| compound | space group | case | method | remark | result | measured |
|---|---|---|---|---|---|---|
| C<sub>16</sub>H<sub>16</sub>N<sub>2</sub>S<sub>4</sub> | #2 | 2 GPa | rVV10 | - | mean electron mass 2.04 m_e | - |
| KrF<sub>3</sub> | #14 | - | HSE06+D3 | - | density 3.303 g/cm³; mean distance to the nearest neighbour 1.859 Å; lattice constant a 6.445 Å; lattice constant b 7.150 Å; lattice constant c 6.146 Å; β of the conventional cell 90.70 ° | - |
| NbRu<sub>4</sub>Al<sub>3</sub> | #123 | - | HISS | - | volume 13.6 Å³/atom | - |
| C<sub>2</sub>N<sub>2</sub>S<sub>2</sub>Se | #62 | - | r²SCAN+D3(BJ) | - | mean electron mass 0.78 m_e | - |
| C8H4Cr2Te8P2 | Cmce | - | rVV10 | - | hole mass (harmonic mean over directions) 1.562 m_e; shear modulus (Hill average) 9.02 GPa; Young's modulus (Hill average) 23.08 GPa; Poisson's ratio (Hill average) 0.280 | - |
| Cu<sub>3</sub>AgCd<sub>2</sub>Si<sub>2</sub>S<sub>8</sub> | #5 | - | BLYP | - | volume 21.6 Å³/atom | - |
| Pb<sub>4</sub>CdS<sub>3</sub>Se<sub>2</sub> | #139 | +2.4% strain applied along the [001] axis | GW (G₀W₀@r²SCAN) | - | calculated band gap 0.93 eV | - |
| CH<sub>6</sub>N<sub>3</sub>O<sub>4</sub>Re | #2 | 4 GPa | r²SCAN+D3(BJ) | - | onset of strong absorption (10 per μm) 4.466 eV; reflectance at 589 nm 11.71 %; refractive index at 589 nm 2.040; extinction coefficient at 589 nm 0.000; refractive index at 193 nm 2.065; extinction coefficient at 193 nm 0.580 | - |
| CsNa<sub>2</sub>PO<sub>4</sub> | #121 | - | optB88-vdW | - | calculated band gap 4.07 eV | - |
| Ni<sub>3</sub>In | #221 | - | MS2 | - | calculated band gap 0.00 eV | Ni3In (P63/mmc): band gap 0 eV (a metal, no gap) |
| Co<sub>5</sub>Ni | #65 | +1.6% strain applied along the [100] axis | r²SCAN | - | longest distance from Co to its first shell of neighbours 2.505 Å; mean transverse strain -0.710 % | - |
| HfZrAg | #129 | - | r²SCAN | - | volume 20.8 Å³/atom | - |
| LaAlSiO | P63mc | at 5 GPa | HSE | - | mean electron mass 0.28 m_e | - |
| K2N2F | C2/m | - | MS1 | - | energy of formation -1.13 eV/atom | - |
| ZrTiCu | #129 | - | GGA-PBEsol | - | volume 16.7 Å³/atom | - |
| CaBr<sub>2</sub> | #166 | - | HSE | - | calculated band gap 5.76 eV | - |
| Pd<sub>4</sub>MnNi<sub>4</sub> | #139 | - | SevenNet-0 (machine-learned potential) | without LO-TO splitting | top optical phonon 210 cm-1 | - |
| LuNiPb | #186 | - | PET-OMat-S (machine-learned potential) | - | shear modulus (Hill average) 34.01 GPa; Young's modulus (Hill average) 89.27 GPa; elastic constant C11 136.5 GPa; elastic constant C12 85.78 GPa; elastic constant C13 54.34 GPa; elastic constant C33 87.89 GPa | - |
| Hf<sub>3</sub>PdCoCuAl<sub>3</sub> | #174 | - | BEEF-vdW | - | energy of formation -0.56 eV/atom | - |
| MgCdS2 | Pmc21 | - | HSE | - | lattice constant a 4.099 Å; lattice constant b 7.077 Å; lattice constant c 6.632 Å; density 3.467 g/cm³; mean distance to the nearest neighbour 2.473 Å | - |
| Pb<sub>3</sub>SnS<sub>2</sub>Se<sub>2</sub> | #25 | +1.5% strain applied along the [100] axis | HSE | - | calculated smallest direct gap 0.399 eV | - |
| Mo<sub>2</sub>CrMn<sub>3</sub> | #166 | - | HSE12s | - | volume 12.0 Å³/atom | - |
| monoclinic GaInAl₂N₄ | C2/m | [001] axis strained uniaxially by +1.5% | HSE | - | lattice constant a 9.959 Å; lattice constant b 2.978 Å; lattice constant c 5.300 Å; density 6.311 g/cm³; mean distance to the nearest neighbour 2.055 Å; shortest distance from Al to its first shell of neighbours 2.003 Å | - |
| LaPdCuGa | #160 | - | PET-OMat-S (machine-learned potential) | - | volume 20.6 Å³/atom | - |